Simulation summary

Q: What does DFT (r2SCAN) give for AlCrV4 in P2/m?
A: The formation energy is -0.06 eV per atom.

Q: What does r2SCAN + SOC give for V2Fe3 in I4/mmm?
A: The orbital moments (spins along c, V) is -0.024 μB and the orbital moments (spins along a, V) is -0.026 μB.

Task: estimate the DFT (r2SCAN) result for BaO12Rh4Sb2 in I4/m (remark: elastically unstable).
Answer: density 6.78 g/cm³

Q: What does DFT (r2SCAN) give for B4NiSc in I4/mmm?
A: The electrons per atom (filled shells, Sc 3d) is 1.7, the band centre from the Fermi level (filled shells, Sc 3d) is -3.24 eV, the electrons per atom (filled shells, Ni 3d) is 8.7, the band centre from the Fermi level (filled shells, Ni 3d) is -2.86 eV, the electrons per atom (filled shells, B 2p) is 2.6 and the band centre from the Fermi level (filled shells, B 2p) is -5.15 eV.

Task: estimate the hybrid DFT (HSE06) result for MnCO3 (manganese carbonate) in Pnma.
Answer: sizes of the largest moments within atomic spheres (Mn) 4.30 μB
When MnCO3 (calcite, R-3c) is measured, the ordered moment is 5 μB (for Mn).

Q: What does DFT (r2SCAN) give for InMgPdZn in Pmmm?
A: The field gradient Vzz (Mg) is 0.56 ×10²¹ V/m², the field gradient's asymmetry (Mg) is 0.05, the quadrupole coupling size (Mg) is 2.67 MHz, the highest NQR line (Mg) is 0.801 MHz, the field gradient Vzz (Pd) is 1.98 ×10²¹ V/m² and the field gradient's asymmetry (Pd) is 0.11.

Q: What does DFT (r2SCAN) give for In2GeS4 in Pnma?
A: The distance to the next valence band is 0.03 eV.

Q: What does DFT (r2SCAN) give for RhZn2Zr3 in P4/mmm?
A: The mean Bader basin volume (Zr) is 15.6 Å³, the mean Bader basin volume (Rh) is 22.6 Å³ and the mean Bader basin volume (Zn) is 19.5 Å³.

Q: What does r2SCAN+rVV10 give for K2Li2SnTe4 in Fmm2?
A: The nearest neighbours (Li–Te) is 2.75 Å, the nearest neighbours (Sn–Te) is 2.76 Å and the nearest neighbours (K–Li) is 3.57 Å.

Q: What does DFT (r2SCAN) give for Ce7Rh3 in P6_3mc?
A: The states at the Fermi level is 1.74 per eV per atom.

Q: What does DFT (r2SCAN) give for MgF2 in Pa-3?
A: The field gradient Vzz (Mg) is 1.36 ×10²¹ V/m², the field gradient's asymmetry (Mg) is 0.00, the quadrupole coupling size (Mg) is 6.54 MHz, the highest NQR line (Mg) is 1.96 MHz, the field gradient Vzz (F) is -4.88 ×10²¹ V/m² and the field gradient's asymmetry (F) is 0.00.
Experiment gives MgF2 (P42/mnm) a field gradient asymmetry of 0.32 (for Mg, at the Mg site, by nuclear magnetic resonance, on a powder) and a quadrupole coupling of 3.51 MHz (for Mg, for ²⁵Mg, by nuclear magnetic resonance, on a powder).

Task: estimate the DFT (r2SCAN) result for In2Pt9Sn in P4/mmm.
Answer: permittivity at 633 nm (ε1) 2.6 and permittivity at 633 nm (ε2) 43

Task: estimate the DFT (r2SCAN) result for Ba6O5Se in C2/m.
Answer: mean Bader charge (Ba) 1.47 e, mean Bader charge (O) -1.48 e and mean Bader charge (Se) -1.40 e

Q: What does r2SCAN+U+rVV10 give for Cl6CuTl2V in P-3m1?
A: The theoretical band gap is 0.20 eV.

Q: What does DFT (r2SCAN) give for IrPtSn2 in Pmma?
A: The mean Bader charge (Ir) is -0.95 e, the mean Bader charge (Pt) is -0.89 e and the mean Bader charge (Sn) is 0.92 e.

Q: What does DFT (r2SCAN) give for Ba2Ir3NiSn4 in P-4m2?
A: The electrons per atom (filled shells, Ba 5p) is 6.0, the band centre from the Fermi level (filled shells, Ba 5p) is -13.25 eV, the electrons per atom (filled shells, Ni 3d) is 9.0, the band centre from the Fermi level (filled shells, Ni 3d) is -1.54 eV, the electrons per atom (filled shells, Ir 5d) is 8.3 and the band centre from the Fermi level (filled shells, Ir 5d) is -2.33 eV.

Task: estimate the r2SCAN+rVV10 result for Br3Cl3Zr2 in Pm.
Answer: mean electron effective mass 2.00 electron masses

Task: estimate the hybrid DFT (HSE06) result for S5SbY5 in C2/m.
Answer: theoretical band gap 0.00 eV

Task: estimate the DFT (r2SCAN) result for CaIn2Rh2 in P4/mbm.
Answer: colour CIELAB (L*) 75, colour CIELAB (a*) 7, colour CIELAB (b*) 4 and colour CIELAB (C*) 8

Q: What does r2SCAN+rVV10 give for C4H10CaN2O5 in P-1?
A: The shear modulus is 12.8 GPa, the Young's modulus is 33.0 GPa, the Poisson ratio is 0.29, the density is 1.87 g/cm³, the hydrostatic bulk modulus is 23.0 GPa and the universal anisotropy index is 2.5.

Q: What does r2SCAN+rVV10 give for La6As2P3S in C2/m?
A: The states at the Fermi level is 0.20 per eV per atom.

Task: estimate the DFT (r2SCAN) result for Ge3RhV12 in Pmmm.
Answer: reflectance (450 nm) 58 %, reflectance (550 nm) 63 %, reflectance (633 nm) 64 % and reflectance (650 nm) 65 %

Q: What does DFT (r2SCAN) give for HfZn3 in R-3m?
A: The formation energy is -0.23 eV per atom.

Task: estimate the DFT (r2SCAN) result for BNbPt in Cmcm.
Answer: volume 12.7 Å³ per atom

Task: estimate the r2SCAN+rVV10 result for RbNa3Ca4Cl12 in Im-3.
Answer: mean electron effective mass 0.44 electron masses

Task: estimate the r2SCAN+rVV10 result for tetragonal rubidium hexabromotellurate.
Answer: mean electron effective mass 0.48 electron masses

Task: estimate the r2SCAN+U result for Cs2F12Pu3Rb in R-3m.
Answer: electrons per atom (filled shells, Cs 5p) 5.9, band centre from the valence band top (filled shells, Cs 5p) -8.81 eV, electrons per atom (filled shells, Rb 4p) 6.0, band centre from the valence band top (filled shells, Rb 4p) -11.09 eV, electrons per atom (filled shells, Pu 6d) 0.9 and band centre from the valence band top (filled shells, Pu 6d) -6.00 eV

Task: estimate the hybrid DFT (HSE06) result for B12H12Np in P1.
Answer: theoretical band gap 1.69 eV

Q: What does r2SCAN+rVV10 give for Pb3S4Sb2Te2 in R-3m?
A: The electrons per atom (filled shells, Te 5s) is 1.9, the band centre from the valence band top (filled shells, Te 5s) is -11.23 eV, the electrons per atom (filled shells, Te 5p) is 4.2, the band centre from the valence band top (filled shells, Te 5p) is -2.73 eV, the electrons per atom (filled shells, S 3p) is 4.7 and the band centre from the valence band top (filled shells, S 3p) is -2.98 eV.

Q: What does DFT (r2SCAN) give for Ga3Ir2Ti3 in P-62m?
A: The resistivity times mean free path along worst axis is 51.9 ×10⁻¹⁶ Ω m².

Task: estimate the DFT (r2SCAN) result for Ga3RuSc2 in R-3m.
Answer: nearest neighbours (Ru–Ga) 2.60 Å and nearest neighbours (Sc–Ga) 3.01 Å

Q: What does DFT (r2SCAN) give for CaNi6P4 in P-6m2?
A: The field gradient Vzz (Ca) is -1.89 ×10²¹ V/m², the field gradient's asymmetry (Ca) is 0.00, the quadrupole coupling size (Ca) is 1.86 MHz and the highest NQR line (Ca) is 0.399 MHz.